TPSS predicts that WN (Pnma) has a theoretical band gap of 0.00 eV.
PET-OMat-S (machine-learned potential) gives NiCoRu₅ (R3m) a shear modulus (Hill average) of 139.1 GPa, a Young's modulus (Hill average) of 352.5 GPa, an elastic constant C11 of 485.1 GPa, an elastic constant C12 of 168.1 GPa, an elastic constant C13 of 119.2 GPa and an elastic constant C33 of 484.9 GPa.
HSE12s predicts that BiSnAg₂Au (P3m1) (on the lattice of AuIn2SnBi) has a density of states within about 0.2 eV of the Fermi level of 0.334 states/eV per atom.
HSE06 predicts that MoVTa (Imma) (+3.6% shear strain between [010] and [001]) has a theoretical band gap of 0.00 eV.
PBEsol gives MnTaMoIr (P4/nmm) a density of states within about 0.4 eV of the Fermi level of 0.818 states/eV per atom, a spin polarisation near the Fermi level of 47.60 %, a largest spin moment on one atom of 2.840 μB, an orbital moment of the most magnetic element of 0.067 μB and an energy relative to the F-43m order of 16.61 meV/atom.
PBEsol gives RuAl3 (P63/mmc) a volume of 15.2 Å³/atom.
r2SCAN predicts that In₂Ba₃O₆ (I4/mmm) (-1.5% uniaxial strain along [100]) has a volume of 17.4 Å³/atom. Experiment gives unstrained In2Ba3O6 (I4/mmm) a volume of 17.29 Å³/atom (diffraction).
r2SCAN predicts that CoAu2AgIn2 (R3m) (on the lattice of PdAu2AgIn2) has a net magnetic moment of 0.32 μB/atom.
WC predicts that Ga₆NP₄As (P3m1) (remark: doubtful: it includes the strain energy of another functional's geometry) has a formation energy of -0.25 eV/atom.
r2SCAN predicts that PbCu₆ (R3̄m) has an elastic constant C33 of 97.89 GPa, an elastic constant C44 of 27.73 GPa, a Poisson's ratio (Hill average) of 0.409, a longitudinal speed of sound in a polycrystal of 3.557 km/s, a transverse speed of sound in a polycrystal of 1.397 km/s and an elastic Debye temperature of 196.3 K.
vdW-DF-cx gives LuAu2 (P6/mmm) (remark: without LO-TO splitting) a highest zone-center phonon frequency of 166 cm-1.
WC gives HgAuCsS₂ (Cmme) (remark: doubtful) a mean electron effective mass of 0.52 m_e.